r²SCAN gives Pb₂Se₂VO₈Cl (P2₁) (under 4 GPa) a lattice parameter a of 8.117 Å, a unit-cell edge length b of 5.229 Å, a c-axis lattice parameter of 10.42 Å, a ρ of 6.326 g/cm³, a nearest-neighbor distance averaged over all atoms of 1.896 Å and a shortest bond length from O to its first coordination sphere of 1.643 Å. Experiment gives Pb2Se2VO8Cl (monoclinic) at ambient pressure a density of 5.926 g/cm³ (calculated from X-ray cell). Experiment gives Pb2Se2VO8Cl (P21) a = 8.333, b = 5.317, c = 10.71 Å (single crystal, 293 K, single-crystal X-ray diffraction, on the paper's own axes).
AM05 gives CsCu₂Br₃ (Cmcm) a cell volume per atom of 29 Å3/atom. In experiments on it, the volume is 29.52 Å³/atom (diffraction).
PBE predicts that InBSBr4 (F-43m) has an E_f of -0.1 eV atom⁻¹.
SevenNet-l3i5 (machine-learned potential) gives BiFeO3 (R3c) (-1% biaxial strain in the (10-10) plane) an E_strained − E_unstrained of 1.135 meV/atom and an average of the two in-plane principal stresses (tension taken as positive) of -1.397 GPa.
SCAN predicts that HfZrO4 (Pc) (remark: doubtful: it includes the strain energy of another functional's geometry) has an E_f of -3.9 eV atom⁻¹.
PET-OMat-S (machine-learned potential) predicts that PdNiSi2 (P21/m) has a Voigt–Reuss–Hill shear modulus of 54.48 GPa and a polycrystalline Young's modulus (Hill) of 146.0 GPa.
r²SCAN+rVV10 gives Al₄Se₃S (P3m1) a min. optical phonon freq. at Γ (imag. as negative) of 21.46 cm-1.
r²SCAN gives 4H-Ge (P63/mmc) a calculated min. direct gap of 0.236 eV.
r²SCAN predicts that Zr₄SSe₇ (C2) has a conduction-band effective mass of 0.94 m₀.
r²SCAN predicts that Rb₂ZnCuCl₆ (P3̄m1) has an average DOS within approximately ±0.2 eV of the Fermi level of 0.440 states/eV per atom, an electron spin polarization in an energy window around EF of -100 % and a maximum spin magnetic moment on a single atom of 0.551 μB.
PBE gives AlGa₂P₃O₁₂ (C2) (+2% strain applied along the [010] axis) a calculated min. direct gap of 4.716 eV.
PBEsol gives PtPdSe₄ (P2₁/c) (+1.6% strain applied along the [001] axis) a longest Se bond length in the first coordination shell of 2.458 Å and a ⟨ε⊥⟩ of -1.753 %.
r²SCAN predicts that Pb₂ZrTiO₆ (Pmm2) (+0.5% (001) biaxial strain) has a lattice parameter a of 4.052 Å, a unit-cell edge length b of 8.019 Å, a c-axis lattice parameter of 4.262 Å, a ρ of 7.788 g/cm³, a nearest-neighbor distance averaged over all atoms of 2.043 Å and a shortest bond length from O to its first coordination sphere of 1.764 Å.
r²SCAN predicts that TiSiO₄ (P2) has an E_f of -3.1 eV atom⁻¹.
PBEsol predicts that Sr₂ZrTiO₆ (Pmm2) (under 2 GPa) has a cell volume per atom of 13 Å3/atom.
PBEsol predicts that LiSrN (P4₂/mmc) has a compression modulus of 59 GPa.